Calculated properties

Calculations on trigonal NaLiZnS2 (P3m1) with DFT (r2SCAN) yield a volume of 18.2 Å³ per atom. Calculations on rhombohedral CdGaSbTe (R3m) with DFT (r2SCAN) yield a volume of 31.9 Å³ per atom. With DFT (r2SCAN), we obtain for monoclinic Ag3F5 (P2_1/m) a volume of 14.2 Å³ per atom. Calculations on 6H-perovskite Ba3MgSb2O9 with DFT (r2SCAN) yield a volume of 14.3 Å³ per atom. Experiment gives it a volume of 14.21 Å³/atom (diffraction). Calculations on tetragonal MgHg2Cd2Te5 (I-4m2) with r2SCAN+rVV10 yield a volume of 34.4 Å³ per atom. Calculations on monoclinic Cu2CdSnTe3S (Cm) with HSE06+D3 yield a volume of 26.6 Å³ per atom. Calculations on orthorhombic barium manganese fluoride (Cmc2_1) with r2SCAN+U yield a volume of 15.9 Å³ per atom. In experiments on BaMnF4 (Cmc21), the volume is 15.93 Å³/atom (255 K, diffraction). Calculations on rhombohedral Cr2Ir2C (R-3m) with DFT-PBEsol yield a volume of 11.1 Å³ per atom. With r2SCAN+rVV10, we obtain for rhombohedral tin telluride a volume of 31.9 Å³ per atom. Experiment gives SnTe (Fm-3m) a volume of 31.45 Å³/atom (diffraction). Calculations on tetragonal VNi9Sn2 (P4/mmm) with DFT (r2SCAN) yield a volume of 12.0 Å³ per atom. Calculations on rhombohedral Mg3Al2Se6 (R3) with DFT (r2SCAN) yield a volume of 26.5 Å³ per atom. With r2SCAN+rVV10, we obtain for monoclinic potassium cyanamide (C2/m) a volume of 17.5 Å³ per atom. With r2SCAN+rVV10, we obtain for monoclinic RbTlGeS3 (C2/m) a volume of 28.3 Å³ per atom. Calculations on orthorhombic Sc3RuC4 (Immm) with DFT (r2SCAN) yield a volume of 11.5 Å³ per atom. Experiment gives it a volume of 11.51 Å³/atom (293 K, diffraction). With DFT (r2SCAN), we obtain for hexagonal TmMn6InSn5 (P-6m2) a volume of 19.3 Å³ per atom. Calculations on orthorhombic Sr2Fe2O5 (Fmmm) with hybrid DFT (HSE06) yield a volume of 13.6 Å³ per atom. Experimentally, Sr2Fe2O5 (Ima2) has a volume of 13.57 Å³/atom (diffraction). Calculations on tetragonal AgGe (I4/mmm) with DFT (r2SCAN) yield a volume of 24.6 Å³ per atom. With DFT (r2SCAN), we obtain for tetragonal ScIr2B2 (I4/mmm) a volume of 12.3 Å³ per atom. With DFT (r2SCAN), we obtain for GaSbO4 (Cmmm) a volume of 10.8 Å³ per atom. Calculations on Li2CaSiSe4 (I-42m) with r2SCAN+rVV10 yield a volume of 22.2 Å³ per atom. Calculations on Fe11Si5 (Pm-3m) with DFT (r2SCAN) yield a volume of 10.6 Å³ per atom. With DFT (r2SCAN), we obtain for cubic KBaP (F-43m) a volume of 37.1 Å³ per atom. Calculations on cubic rubidium calcium fluoride (Pm-3m) with DFT (r2SCAN) yield a volume of 17.6 Å³ per atom. Experimentally, it has a volume of 17.56 Å³/atom (diffraction). Calculations on triclinic diarsenic tetraiodide (P-1) with r2SCAN+rVV10 yield a volume of 38.2 Å³ per atom.